crystal & symmetry & system & method & remark & computed band gap Eg [eV] & measured \\
\hline
wurtzite zinc telluride & No. 186 & - & TASK & - & 2.65 & ZnTe (P63mc): band gap = 2.3 eV (nanostructure, micro-photoluminescence of single nanowires at room temperature) \\
YFe2P2 & No. 139 & with the lattice vectors of YRu2P2 & DFT-HSE06 & - & 0.00 & - \\
platinum disulfide & No. 166 & - & GFN1-xTB (tight binding) & doubtful: it relaxed to a cell whose proportions differ from the given one's by over 8% & 0.00 & PtS2 (P-3m1): band gap = 0.95 eV \\
BaSiO3 & R-3m & - & M05-2X & - & 9.11 & - \\
Zr2Co2FeNi & C2/m & - & DFT-HSE06 & - & 0.00 & - \\
CuAu-type copper gallium sulfide & - & with the lattice vectors of CuAlS2 & DFT-PBEsol & - & 0.58 & unstrained CuGaS2 (chalcopyrite, I-42d): band gap = 2.44 eV \\
SrLa2 & No. 139 & - & DFT-HSE06 & - & 0.00 & - \\
ordered Mg0.25Zn0.75Se & No. 160 & with the lattice vectors of CdZn3Se4 & CAM-B3LYP & - & 4.89 & - \\
Nb3CrC4 & No. 221 & - & r²SCAN+SOC & - & 0.00 & - \\
HgMoF6 & R-3m & - & DFT-r2SCAN & doubtful: two programs disagree under PBEsol & 0.70 & - \\
SrOCl & No. 12 & with the lattice vectors of CaOCl & HSE06+D3 & - & 5.16 & - \\
In2AlN3 & No. 156 & - & DFT (LDA) & - & 0.34 & - \\
α-mercury sulfide & - & +2% isotropic strain within the (0001) plane & PBEsol+D3(BJ) & - & 1.47 & unstrained HgS (red HgS, P3121): band gap = 2.1 eV \\
Cu2CaGeTe4 & No. 121 & - & DFT-HSE06 & - & 1.43 & - \\
RbSrCO3F & No. 187 & +2% biaxial strain in (10-10), no Poisson relaxation & DFT-HSE06 & - & 5.82 & - \\
cubic cesium calcium bromide & - & - & GW (G₀W₀@LDA) & - & 6.46 & - \\
SnSiO3 & No. 148 & - & DD-r²SCANH & - & 3.54 & - \\
BaCdCu2Zn & No. 119 & with the lattice vectors of BaCdAu2Zn & BEEF-vdW & - & 0.00 & - \\
CsCaSb & P4/nmm & - & SCAN & - & 2.00 & - \\
ordered Ba0.5Ca0.5AgAs0.5P0.5 & No. 12 & - & DFT-HSE06 & - & 0.63 & - \\
RaAu2Cl6 & No. 71 & - & HSEsol & - & 0.00 & - \\
CSi3 & No. 59 & - & DFT-HSE06 & - & 0.00 & - \\
ordered Cs0.4Na0.6H & No. 12 & - & GW (G₀W₀@r²SCAN) & - & 5.14 & - \\
Ca2CdBr6 & No. 12 & - & HSE06+D3(BJ) & - & 4.31 & - \\
MnOsAl & P4/nmm & - & PBEsol+DMFT & - & 0.00 & - \\
ordered Sc0.5In0.25Al0.25N & No. 166 & -1.5% isotropic strain within the (0001) plane & DD-r²SCANH & - & 2.59 & - \\
L12 ZrRh3 & - & +2.4% isotropic strain within the (111) plane & DFT-r2SCAN & - & 0.00 & - \\
Cs2MgPbSeS3 & No. 8 & - & DFT-r2SCAN & - & 1.67 & - \\
Ir2Ni & No. 164 & uniaxial [11-20] strain of -1% & DFT-PBEsol & - & 0.00 & - \\
BeHg4S4Se & No. 160 & - & DFT-HSE06 & - & 0.44 & - \\
TaRh2In & No. 225 & - & DFT (LDA) & - & 0.00 & - \\
Ba2HgAuAs2 & P-6m2 & - & DFT-HSE06 & - & 0.00 & - \\